| formula | space group | system | functional | result | experiment |
|---|---|---|---|---|---|
| 4H-tin(IV) sulfide | P63mc | - | r²SCAN+rVV10 | calculated E_g 1.56 eV | band gap = 2.22 eV (4-layer polytype, optical absorption) |
| SbBSe | R-3m | +3% biaxial strain in the (0001) plane | LDA | D(E) averaged from about 0.2 eV below to about 0.2 eV above E_F 0.150 states/eV per atom | - |
| monoclinic YbPt5 | Cm | -1% biaxial strain parallel to (001) | PBEsol | mean in-plane stress (negative in compression) -3.544 GPa | - |
| rhombohedral Fe7Co | R-3m | - | PBEsol+SOC | D(E) averaged from about 0.2 eV below to about 0.2 eV above E_F 0.880 states/eV per atom; maximum site-projected spin moment 2.401 Bohr magnetons; largest magnitude of the atomic orbital moment μ_L 0.073 Bohr magnetons | - |
| trigonal SrIr2O6 | P-31m | - | MACE-MPA-0 (machine-learned potential) | frequency of the lowest Γ-point optical mode (negative values denote imaginary frequencies) 94.69 cm⁻¹ | - |
| Ti2GaC | R3m | +1% uniaxial strain along [1-100] | r²SCAN | a 3.081 Å; lattice parameter c 20.15 Å; crystallographic density D_x 5.369 g/cm3; nearest-neighbor distance averaged over all atoms 2.285 Å; minimum distance from Ti to its nearest neighbors 2.091 Å; maximum distance from Ti to its first-shell neighbors 2.132 Å | - |
| Sr2CuWO6 | I4/m | - | r²SCAN | a 5.389 Å; lattice parameter c 8.604 Å; crystallographic density D_x 6.894 g/cm3; nearest-neighbor distance averaged over all atoms 2.071 Å | a = 5.429, c = 8.415 Å (diffraction) |
| orthorhombic carbon ditelluride (CTe2) | Cmce | P = 6 GPa | LDA | D(E) averaged from about 0.2 eV below to about 0.2 eV above E_F 0.254 states/eV per atom | - |